First-principles data

* Zr4BN3 [Pm-3m]: LDA (VWN) density of electronic states g(E) within roughly 0.2 eV on either side of the Fermi level 0.331 states/eV per atom
* SnS<sub>2</sub> [Pna2<sub>1</sub>]: r2SCAN+D3(BJ) average ε<sub>∞</sub> 5.166, static refractive index n(0) averaged over directions 2.273; vs lab value: SnS2 (P-3m1): electronic permittivity 5.7 (along c), refractive index 2.85 (in the basal plane)
* HgTiHf [P4/nmm]: PET-OMAD-S (machine-learned potential) elastic modulus C<sub>44</sub> 53.85 GPa, Poisson's ratio (Voigt–Reuss–Hill average) 0.400
* Ca2AuIn3 [Cm]: DFT (r2SCAN) enthalpy of formation -0.65 eV/atom
* MoNa<sub>2</sub>F<sub>5</sub> [P4/mmm]: TPSS (remark: not the ground state; doubtful) reciprocal of the direction-averaged inverse hole effective mass 2.458 mₑ
* Sn<sub>2</sub>InNi<sub>3</sub> [P6/mmm], under biaxial strain of -3% in the (0001) plane: PET-OMat-S (machine-learned potential) min. optical phonon freq. at Γ (imag. as negative) 80.82 cm-1
* GaAlS2 [P-6m2]: HSE06+D3 calculated E<sub>g</sub> (direct) 3.279 eV
* In<sub>3</sub>CuNi<sub>2</sub> [Cmmm]: DFT-PBEsol polycrystalline longitudinal sound velocity 4.535 km/s, v<sub>t</sub> (polycrystal) 2.366 km/s, θ<sub>D</sub>^el 305.8 K
* CoFe<sub>5</sub> [P-62m]: HISS density of electronic states g(E) within roughly 0.4 eV on either side of the Fermi level 0.461 states/eV per atom
* PdRhSc<sub>2</sub> [P4/mmm]: MACE-MPA-0 (machine-learned potential) bulk modulus B 117 GPa
* ordered NbAs<sub>0.5</sub>P<sub>0.5</sub> [Pc]: DFT (r2SCAN) shortest Nb–X distance (X in the first shell) 2.559 Å, longest Nb–X distance (X = first-shell neighbor) 2.606 Å
* MgCdZn2Te4 [P-42m]: mBEEF average volume per atom 31.6 Å^3/atom
* CsFrAt<sub>2</sub> [P4/mmm], under biaxial strain of +1.6% in the (001) plane: DFT (r2SCAN) strain perpendicular to the (001) plane -0.817 %
* La2PtAl3 [R-3m], at 1 GPa: DFT (r2SCAN) average volume per atom 20.9 Å^3/atom
* MnAuCuGeSe<sub>4</sub> [I-4]: hybrid DFT (HSE06) magnetic moment 0.62 μB/atom
* Ba<sub>3</sub>SeO<sub>6</sub> [R-3]: DFT-PBEsol static refractive index n(0) averaged over directions 2.085, linear birefringence (e-ray index minus o-ray index) -0.018
* AlSc<sub>5</sub>YN<sub>7</sub> [R3m], under uniaxial strain of -3% in the [1-100] direction: DFT (r2SCAN) (remark: without LO-TO splitting) ω<sub>max</sub>(Γ) 711 cm-1
* Pt<sub>2</sub>BaP<sub>4</sub> [Immm]: hybrid DFT (HSE06) bulk modulus B 116 GPa
* HfZn2 [P-3m1]: DFT (r2SCAN) average volume per atom 16.4 Å^3/atom; vs lab value: HfZn2 (Fd-3m): volume 16.34 Å³/atom (diffraction)
* SnCu<sub>2</sub>Te<sub>3</sub> [Imm2]: DFT (r2SCAN) min. optical phonon freq. at Γ (imag. as negative) 47.72 cm-1
* RbLiMgS2 [I-4m2], on the lattice of CsLiMgS2: CAM-B3LYP calculated bandgap energy 6.95 eV
* Ag4SnSb [P4/mmm]: DFT (LDA) (remark: without LO-TO splitting) ω<sub>max</sub>(Γ) 161 cm-1
* In4NPAs2 [R3m]: DFT (r2SCAN) min. optical phonon freq. at Γ (imag. as negative) 35.34 cm-1
* VRh7 [Fm-3m]: DFT (r2SCAN) density of electronic states g(E) within roughly 0.2 eV on either side of the Fermi level 0.940 states/eV per atom
* SrMgAl [P4/nmm]: DFT (LDA) average volume per atom 27.7 Å^3/atom
* Mg2SnSiAs4 [I-4]: DFT (LDA) enthalpy of formation -0.29 eV/atom
* Al<sub>5</sub>PAsSb<sub>3</sub> [Imm2]: DFT (r2SCAN) longest As–X distance (X = first-shell neighbor) 2.503 Å
* Ge6SiO8 [F-43m]: DFT-PBEsol modulus of rigidity (Hill average) 22.97 GPa, Young's modulus (Voigt–Reuss–Hill average) 58.06 GPa, elastic modulus C<sub>11</sub> 61.01 GPa, elastic modulus C<sub>12</sub> 30.94 GPa, elastic modulus C<sub>44</sub> 30.51 GPa
* CaRbCsCl<sub>4</sub> [I4mm], under biaxial strain of +1.2% in the (001) plane: DFT (r2SCAN) strain perpendicular to the (001) plane -0.579 %
* ZnSbS [Pmn21], on the lattice of CoSbS: GAM density of electronic states g(E) within roughly 0.2 eV on either side of the Fermi level 0.347 states/eV per atom
* Ta<sub>2</sub>MnO<sub>6</sub> [C2/m], constrained to the MnV<sub>2</sub>O<sub>6</sub> lattice: hybrid DFT (HSE06) magnetic moment 0.56 μB/atom
* PtV<sub>3</sub>S<sub>3</sub>Se<sub>5</sub> [P3m1]: DFT (LDA) magnetic moment 0.22 μB/atom